BaAg2MnO6 [P-1] was studied in r²SCAN, where its volume equals 15 Å3/atom.
Within HSE06+D3, Be$_{3}$Te$_{8}$SeO$_{16}$F$_{12}$ [P1, no. 1] is found to have a volume of 14 Å3/atom.
trigonal Pb2AgTlTe2 [P3m1] was studied in r2SCAN+rVV10, where its volume equals 37 Å3/atom.
In the lab, NbSe2 (R3m) shows a volume of 21.62 Å³/atom (diffraction). Within r2SCAN+rVV10, 3R-NbSe2 [R3m] is found to have a volume of 22 Å3/atom.
VAs$_{2}$O$_{4}$ [P4$_{2}$/mbc, no. 135] was studied in r2SCAN+U, where its volume equals 14 Å3/atom.
CoNbN$_{2}$ [P6$_{3}$mc, no. 186] was studied in r²SCAN, where its volume equals 11 Å3/atom.
Cu$_{3}$RuO$_{4}$ [Cmmm, no. 65] was studied in r²SCAN, where its volume equals 13 Å3/atom.
Within r2SCAN+U, CoAlO$_{3}$ [P2$_{1}$/c, no. 14] (NM calculation) is found to have a volume of 9 Å3/atom.
Pt$_{2}$TiGe [Pmm2, no. 25] was studied in r²SCAN, where its volume equals 17 Å3/atom.
Y$_{2}$ScNi$_{2}$Bi$_{5}$ [R$\bar{3}$m, no. 166] was studied in r2SCAN+rVV10, where its volume equals 26 Å3/atom.
Within r²SCAN, Hf$_{6}$V$_{2}$Ge [Amm2, no. 38] is found to have a volume of 20 Å3/atom.
Lu$_{2}$FeCoC$_{2}$ [P$\bar{4}$m2, no. 115] was studied in r²SCAN, where its volume equals 15 Å3/atom.
Al$_{2}$B [P$\bar{3}$m1, no. 164] was studied in r²SCAN, where its volume equals 13 Å3/atom.
Ca$_{3}$ScAlSb$_{4}$ [Pnnm, no. 58] was studied in r²SCAN, where its volume equals 29 Å3/atom.
Within r²SCAN, Rb2K2TiSiF12 [P-3m1] is found to have a volume of 15 Å3/atom.
Within r²SCAN, ScInS$_{2}$ [P6$_{3}$/mmc, no. 194] is found to have a volume of 23 Å3/atom.